First-principles data

| crystal | symmetry | theory | theoretical Eg [eV] | lab value |
|---|---|---|---|---|
| BaTeO₃ | P2₁/m | HSE06 | 3.89 | band gap 3.7 eV (powder, diffuse reflectance) |
| FeNbO₄ | C2/m | HSE06 | 3.66 | FeNbO4 (phase not stated): optical gap 2.05 eV (indirect, photoelectrolysis quantum efficiency) |
| MgGeTeO₆ | P312 | HSE06 | 4.73 | - |
| AsSe₂ | C2/m | rev-vdW-DF2 | 0.40 | - |
| HfO₂ | Pbcn | HSE06 | 6.40 | HfO2 (amorphous): band gap 5.7 eV (electron energy loss spectroscopy) |
| Cu₂ZnSnTe₂Se₂ | C2 | HSE06 | 0.55 | - |
| ordered As₂Se₁.₅S₁.₅ | Pmc2₁ | r2SCAN+rVV10 | 0.83 | As2Se1.5S1.5 (amorphous): optical gap 2.0 eV |
| Ca₂Pd₂Ga | C2/c | r2SCAN+rVV10 | 0.00 | - |